Computed values

LaZnAl (Imm2) (biaxial ε∥ = +2%, (001) plane) was studied in PBEsol, where its average volume per atom equals 23 A^3/atom.
Within HLE17, CaIn₂Se₄ (I422) is found to have an average electron effective mass of 0.27 m_e.
Within HSE03, SrFe₂S₄ (I4/m) is found to have a computed electronic band gap of 2.3 eV.
Within PET-OMAD-S+D3(BJ) (machine-learned potential), BeHg₄Se₅ (I4̄) is found to have a single-crystal elastic constant C44 of 25.85 GPa, a ν_VRH of 0.366, a longitudinal sound velocity vl (polycrystalline) of 3.191 km s⁻¹, a shear sound speed (polycrystalline) of 1.465 km s⁻¹ and a Debye temperature (elastic) of 168.3 K.
Within MACE-MPA-0 (machine-learned potential), AcHgO₆I (P312) is found to have a single-crystal elastic constant C44 of 41.61 GPa, a ν_VRH of 0.350, a longitudinal sound velocity vl (polycrystalline) of 4.363 km s⁻¹, a shear sound speed (polycrystalline) of 2.094 km s⁻¹ and a Debye temperature (elastic) of 277.4 K.
BaSrZnAl (R3m) was studied in LDA, where its formation energy equals -0.1 eV/atom.
alpha-PbO₂ (+1% uniaxial strain parallel to [100]) was studied in LDA, where its average volume per atom equals 13 A^3/atom. Experiment gives unstrained PbO2 (Pbcn) a volume of 13.49 Å³/atom (diffraction).
Within MS1, InGaS₂ (Cm) is found to have a directionally averaged hole effective mass (harmonic mean) of 0.438 m_e.